[PET-OMat-S (machine-learned potential)] Cs2AuH5 in I4mm, tetragonal (remark: without LO-TO splitting): top zone-centre optical mode = 2003 cm^-1
[DFT-HSE06] Y2Ir2Cu in Immm, orthorhombic, uniaxial [010] strain of -4.5%, laterally clamped (remark: without LO-TO splitting): top zone-centre optical mode = 235 cm^-1
[MACE-MPA-0 (machine-learned potential)] PbSc2RuO6 in R3, rhombohedral (remark: without LO-TO splitting): top zone-centre optical mode = 549 cm^-1
[DFT-HSE06] InGa2AsSb2 in P3m1, trigonal, -4.5% (10-10) biaxial strain (remark: without LO-TO splitting): top zone-centre optical mode = 241 cm^-1
[DFT-PBEsol] Sr2PdCu in R3m, rhombohedral, -3% biaxial strain parallel to (11-20), zero out-of-plane strain (remark: without LO-TO splitting): top zone-centre optical mode = 221 cm^-1
[DFT-PBEsol] AuGeSb in P213 (remark: without LO-TO splitting): top zone-centre optical mode = 192 cm^-1
[DFT-PBEsol] ordered PbS0.25Se0.5Te0.25 in P4/mmm, tetragonal, +1% biaxial strain parallel to (001), zero out-of-plane strain (remark: without LO-TO splitting): top zone-centre optical mode = 182 cm^-1
[PET-MAD-S 1.6 (machine-learned potential)] PtAlSi in F-43m, cubic (remark: without LO-TO splitting): top zone-centre optical mode = 288 cm^-1
[MACE-MPA-0 (machine-learned potential)] Sc2TiSiC in P4/mmm, tetragonal, keeping the Sc2TiGaC lattice (remark: without LO-TO splitting): top zone-centre optical mode = 445 cm^-1
[DFT-PBEsol] ordered Cs0.5K0.5H in R3m, rhombohedral (remark: without LO-TO splitting): top zone-centre optical mode = 743 cm^-1
[SevenNet-l3i5 (machine-learned potential)] Cu2CdPbS2Se2 in Fmm2 (remark: without LO-TO splitting): top zone-centre optical mode = 269 cm^-1
[DFT-PBEsol] InVO4 in Cmcm, -1.5% biaxial strain in the (100) plane (remark: without LO-TO splitting): top zone-centre optical mode = 932 cm^-1; vs lab value: unstrained InVO4 (Cmcm): highest zone-centre phonon 918 cm⁻¹ (Raman)